Calculated properties

Mg2Ga2S5 (P-3m1) by rev-vdW-DF2 → V/N 20.3 A^3/atom
Mn3Pd20P6 (Fm-3m) by r2SCAN → V/N 14.9 A^3/atom
Co2VGa (Fm-3m) by r2SCAN → V/N 11.7 A^3/atom; vs expt.: volume 12.08 Å³/atom (diffraction)
pyrochlore In2Ge2O7 by r²SCANh → V/N 10.4 A^3/atom; vs expt.: In2Ge2O7 (C2/m): volume 12.54 Å³/atom (diffraction)
MnTi2F9 (Cc) by r²SCAN+U → V/N 14.0 A^3/atom
Sr2Cu2HfSe5 (C2/m) by r2SCAN → V/N 23.4 A^3/atom
Li4Ca3Si2N6 (C2/m) by r2SCAN → V/N 11.1 A^3/atom
La3BiO2 (I4/mmm) by r2SCAN → V/N 23.9 A^3/atom